DFT results

- aluminum (space group No. 213), (001) facet, 8.7 Å thick film: r2SCAN surface energy σ 0.93 J m⁻²; vs experimental value: Al (Fm-3m): mean surface energy = 1.08 J/m² (solid at melting point)
- RhNbO4 (space group P2/c), (001) surface, 10.2 Å film: HISS (remark: doubtful: it includes the strain energy of another functional's geometry) surface energy σ 1.66 J m⁻²
- tetragonal germanium oxide: PBEsol formation energy from the elements -1.76 eV per atom; vs experimental value: formation enthalpy = -580.1 kJ/mol (298.15 K)
- Lu₃Ni₂PdPb₃ (space group No. 189): PBEsol formation energy from the elements -0.49 eV per atom
- niobium pentaiodide (space group No. 14): HSE06+D3(BJ) formation energy from the elements -0.84 eV per atom; vs experimental value: NbI5 (phase not stated): formation enthalpy = -64.7 kcal/mol (298 K)
- NiC2N2Se2 (space group C2/m): r2SCAN+rVV10 ρ 3.703 g/cm³, mean nearest-neighbour distance 1.457 Å, a 10.64 Å, cell length b 3.761 Å, c 6.138 Å, cell angle beta (conventional cell) 101.3 degrees
- BeAg₂SnSe₄ (space group No. 121), zinc-on-beryllium substitution, on 1 of 4 sublattice sites: PBEsol substitution energy E_sub 0.14 eV
- ScWN₃ (space group No. 11), (010) facet, 6.9 Å thick film: r2SCAN surface energy σ 1.44 J m⁻²